Computed values

We ran PBE on orthorhombic In$_{6}$P$_{5}$As [C222, #21] (-0.8% biaxial strain in the (001) plane) and found that its theoretical bandgap is 0.28 eV. When Mn3FeAs4 [Pm] is calculated with SevenNet-l3i5 (machine-learned potential), the bulk modulus is 110 GPa. When cubic InNiLi$_{2}$ [F$\bar{4}$3m, #216] (-1.2% biaxial strain in the (111) plane) is calculated with LDA, the mean atomic volume is 13.5 A^3/atom. When orthorhombic Ni$_{3}$Co [Cmmm, #65] (-1% biaxial strain in the (001) plane) is calculated with MACE-MPA-0 (machine-learned potential), the mean atomic volume is 10.8 A^3/atom. We ran PBE on AgCuBr2 [P3m1] (+0.5% biaxial strain in the (0001) plane) and found that its CBM effective mass is 0.15 m_e. We ran HSE06 on monoclinic TiCl$_{4}$ [P2/c, #13] and found that its theoretical bandgap is 3.70 eV. When V2O3 (R-3c) is measured, the volume is 9.86 Å³/atom (diffraction). When V2O3 [R-3m] is calculated with PET-MAD-S 1.6 (machine-learned potential), the mean atomic volume is 18.4 A^3/atom. When hexagonal Ge$_{2}$SiC [P$\bar{6}$m2, #187] (at 1 GPa) is calculated with r2SCAN+D3(BJ), the mean atomic volume is 20.6 A^3/atom. Measurements on WSe2 (P63/mmc) find a smallest direct gap of 1.62 eV (spectroscopic ellipsometry). We ran GW (G0W0@PBE) on 2H-WSe$_{2}$ (remark: doubtful) and found that its theoretical direct band gap is 2.154 eV. We ran PBEsol on orthorhombic Mg$_{6}$SeTe$_{5}$ [Cmmm, #65] (+2.4% biaxial strain in the (001) plane) and found that its mean atomic volume is 25.8 A^3/atom. We ran LDA on orthorhombic Bi$_{2}$SiO$_{5}$ [Cmc2$_{1}$, #36] and found that its formation energy is -2.22 eV/atom. As measured, AlTaO4 (C2/m) has a volume of 11.73 Å³/atom (diffraction). We ran LDA on AlTaO4 [Pc] and found that its mean atomic volume is 9.5 A^3/atom. When orthorhombic ZrSnSrBaO$_{6}$ [Pmmm, #47] is calculated with PBEsol, the lowest zone-centre optic mode frequency (negative when imaginary) is -87.73 1/cm. Measurements on RbH (Fm-3m) find a volume of 27.35 Å³/atom (298 K, diffraction). When rock salt RbH [Fm$\bar{3}$m, #225] is calculated with PBE, the mean atomic volume is 27.8 A^3/atom. We ran PW91 on tetragonal Hg$_{3}$CdSeTe$_{3}$ [P4/mmm, #123] and found that its formation energy is -0.21 eV/atom. Experiment gives PdFe (alloy, Fm-3m) a saturation moment per atom of 1.685 μB (magnetic induction). We ran SCAN on L10 PdFe and found that its magnetic moment is 1.72 μB per atom. When orthorhombic Cd$_{11}$AuGd$_{2}$ [Pmc2$_{1}$, #26] is calculated with PBE+U, the theoretical band gap on the k-point mesh, which may exceed the true gap (0 if below 0.1 eV) is 0.00 eV. We ran PBE on a freestanding sheet of Bi$_{4}$Sb$_{2}$Se$_{9}$ and found that its CBM effective mass is 0.12 m_e. When AgI (P63mc) is measured, the highest zone-centre phonon is 112 cm⁻¹ (nanostructure, Raman scattering). When rock salt AgI is calculated with PBEsol (remark: without LO-TO splitting), the maximum zone-center phonon frequency (no LO-TO splitting) is 67 1/cm. In the lab, FeBO3 (R-3c) shows a volume of 8.95 Å³/atom (diffraction). We ran PBEsol on calcite-type FeBO$_{3}$ and found that its mean atomic volume is 8.8 A^3/atom. We ran PBE+rVV10L on orthorhombic FeV [Cmmm, #65] and found that its theoretical bandgap is 0.00 eV. We ran PBE on rhombohedral GaIn$_{3}$Li$_{4}$Se$_{8}$ [R3m, #160] and found that its mean atomic volume is 26.3 A^3/atom. We ran r²SCAN on orthorhombic IrC [Pnma, #62] and found that its electronic density of states near the Fermi level (within about 0.2 eV) is 0.260 states/eV per atom. We ran TPSS on rhombohedral AlBN$_{2}$ [R3m, #160] (+1% biaxial strain in the (0001) plane) and found that its strain-induced change in total energy is 2.715 meV/atom and its avg. in-plane stress (+ = tension) is 5.442 GPa. We ran GFN1-xTB (tight binding) on orthorhombic AlB$_{3}$N$_{4}$ [Imm2, #44] (remark: doubtful: it relaxed to a cell whose proportions differ from the given one's by over 8%) and found that its mean atomic volume is 11.6 A^3/atom. We ran PBEsol on tetragonal Hg$_{6}$CdCaS$_{8}$ [P$\bar{4}$2m, #111] and found that its direction-averaged hole mass m$_{h}$ (harmonic mean) is 0.161 m_e. When monoclinic FePdTe$_{2}$Se$_{2}$ [P2/m, #10] is calculated with LDA, the theoretical bandgap is 0.00 eV. Experiment gives BiPbO2Cl (Cmcm) an optical gap of 2.45 eV (at an unstated temperature, by diffuse reflectance, on a powder). When perite (BiPbO$_{2}$Cl) (+6.75% shear strain between [010] and [001]) is calculated with HSE06, the theoretical bandgap is 3.08 eV. We ran PBE+rVV10L on a freestanding sheet of SnZrSe$_{4}$ (+1.5% biaxial strain in its plane) and found that its workfunction is 6.00 eV. When Gd2LaNi13C2 [P6/mmm] is calculated with PBE+U, the formation energy is -0.23 eV/atom. We ran WC on cubic SiSn [Pm$\bar{3}$m, #221] and found that its electronic density of states near the Fermi level (within about 0.2 eV) is 0.541 states/eV per atom and its Fermi-surface average of v$_{F}$ is 13.58 10⁵ m/s. We ran PET-OMat-S (machine-learned potential) on Pt2Ni2GeSi3 [Pm] (-1% biaxial strain in the (010) plane) and found that its mean atomic volume is 14.0 A^3/atom.